Simulation summary

Within PET-MAD-S 1.6 (machine-learned potential), Hf2C (Fd-3m) is found to have a volume of 16.4 Å³ per atom.
S incorporated on the I sublattice in Cs<sub>2</sub>LiCrI<sub>6</sub> (P-3m1, No. 164) (1 out of 18) was studied in DD-r2SCANH (remark: doubtful), where its theoretical widest gap near the Fermi level equals 2.471 eV, its theoretical gap between filled and empty levels equals 2.471 eV, its net spin moment of the cell equals 8 μB and its largest spin moment on one atom equals 3.357 μB.
Mo<sub>4</sub>Ni<sub>3</sub> (Cmmm, No. 65) was studied in DFT-r2SCAN (remark: doubtful: the cells may be in different spin or electronic states, so their differences needn't come from the stated change), where its density of states within about 0.4 eV of the Fermi level equals 1.090 states/eV per atom.
MgTbNi (Cmcm, No. 63) was studied in optPBE-vdW, where its theoretical band gap equals 0.00 eV.
Within PET-OMat-S (machine-learned potential), Mn<sub>2</sub>HfWO<sub>8</sub> (Cmmm, No. 65) (remark: not the ground state; without LO-TO splitting) is found to have a top optical phonon of 776 cm⁻¹.
Within MACE-MPA-0+D3(BJ) (machine-learned potential), a neutral Ga-on-As antisite (site 2 of 2) in Ga8As3Sb5 (Amm2) (32-atom cell, from the pure elements) is found to have a defect formation energy of 1.11 eV.
A sheet of Pb2HgO2Cl2 (C2/m) (1 layer) was studied in GAM, where its ionization potential equals 5.99 eV.
The (110) surface of CoPtZn2 (Fm-3m) (6.2 Å film) was studied in DFT-HSE06, where its theoretical band gap equals 0.00 eV.
MgBeSi<sub>2</sub>As<sub>3</sub>P (P1, No. 1) was studied in PET-OMAD-S (machine-learned potential), where its energy of formation equals -0.24 eV per atom.
Within DFT-HSE06, Hf incorporated on the W sublattice in hexagonal WO<sub>3</sub> (P6/mmm, No. 191) (dopant: Hf, 16.7%) (remark: doubtful: the moment doesn't fit the electron count, so bands are partly filled on this k-mesh) is found to have a theoretical widest gap near the Fermi level of 1.414 eV, a theoretical gap between filled and empty levels of 0.000 eV, a net spin moment of the cell of 0.998 μB and a largest spin moment on one atom of 0.217 μB. Measurements on WO3 (hexagonal, P6/mmm) find a band gap of 2.74 eV (nanostructure, UV-vis diffuse reflectance).
stannite Cu2HgSnSe4 (I-42m) was studied in MS2, where its theoretical gap between filled and empty levels equals 0.000 eV.
Ge incorporated on the P sublattice in TiP<sub>2</sub>O<sub>6</sub>F<sub>2</sub> (P-3, No. 147) (1 out of 6) was studied in DFT (LDA) (remark: doubtful), where its net spin moment of the cell equals 0.393 μB and its largest spin moment on one atom equals 0.024 μB.
Within DFT-HSE06, the (0001) face of Au<sub>6</sub>GeBi<sub>2</sub> (P-3m1, No. 164) (17.4 Å thick film) (remark: doubtful: it includes the strain energy of another functional's geometry) is found to have a surface energy of 0.59 J/m².
A neutral vacant Ti site in CdTiO<sub>3</sub> (Pmc2<sub>1</sub>, No. 26) (40-atom host supercell) was studied in DFT-r2SCAN, where its net spin moment of the cell equals 4 μB and its largest spin moment on one atom equals 0.837 μB.
Within r2SCAN+SOC, a neutral vacant Sc site (9-fold site) in Sc<sub>5</sub>Rh<sub>2</sub>Au (Fmmm, No. 69) (relative to the pure elements, supercell of 32 atoms) (remark: doubtful: it includes the strain energy of another functional's geometry) is found to have a defect formation energy of 2.19 eV.
The (0 0 1) face of Ca<sub>3</sub>Pd<sub>4</sub>Bi<sub>2</sub> (C2/m, No. 12) (8.9 Å thick film) was studied in r2SCAN+SOC, where its density of states within about 0.2 eV of the Fermi level equals 0.306 states/eV per atom.
Within DFT-PBEsol, a neutral vacant Y site in MgYPd<sub>2</sub> (P4/mmm, No. 123) (32-atom host supercell) is found to have a density of states within about 0.4 eV of the Fermi level of 0.431 states/eV per atom.
Ba<sub>2</sub>GeAs<sub>2</sub> (P2<sub>1</sub>/c, No. 14) was studied in HSEsol, where its onset of strong absorption (10 per μm) equals 1.636 eV, its reflectance at 589 nm equals 35.48 %, its refractive index at 589 nm equals 3.675, its extinction coefficient at 589 nm equals 0.963, its refractive index at 193 nm equals 1.508 and its extinction coefficient at 193 nm equals 1.982.
Cl incorporated on the S sublattice (site 1 of 4) in RbSbS<sub>2</sub> (P-1, No. 2) (1 out of 16) was studied in DFT-PBEsol, where its net spin moment of the cell equals 1 μB and its largest spin moment on one atom equals 0.238 μB.
Si incorporated on the O sublattice (next to 1 Ni) in Ba<sub>3</sub>NiO<sub>4</sub> (R-3c, No. 167) (dopant: Si, 6.25%) was studied in DFT-HSE06, where its theoretical widest gap near the Fermi level equals 1.363 eV, its theoretical gap between filled and empty levels equals 1.363 eV, its net spin moment of the cell equals 8 μB and its largest spin moment on one atom equals 1.539 μB.
Within DFT-r2SCAN, In<sub>5</sub>GaAl<sub>3</sub>As<sub>9</sub> (P1, No. 1) (closely spaced dopants) is found to have a theoretical widest gap near the Fermi level of 0.849 eV and a theoretical gap between filled and empty levels of 0.849 eV.
Ge incorporated on the Zn sublattice in stannite-type Cu<sub>2</sub>ZnSiTe<sub>4</sub> (1 out of 4) was studied in DFT-r2SCAN, where its lattice constant a equals 6.042 Å, its lattice constant c equals 11.86 Å, its mean distance from the doped site to its 4 nearest neighbours equals 2.864 Å and its change in volume per atom equals 1.808 %.
MgYRh (Pnma, No. 62) was studied in DFT-r2SCAN, where its theoretical band gap equals 0.00 eV.
Within DFT-PBEsol, Mn incorporated on the Ru sublattice in Ru<sub>2</sub>Ir<sub>3</sub>Zn (P4/mmm, No. 123) (dopant: Mn, 5.56%) is found to have a density of states within about 0.4 eV of the Fermi level of 0.794 states/eV per atom, a spin polarisation near the Fermi level of 1.08 %, a net spin moment of the cell of 1.525 μB and a largest spin moment on one atom of 2.090 μB.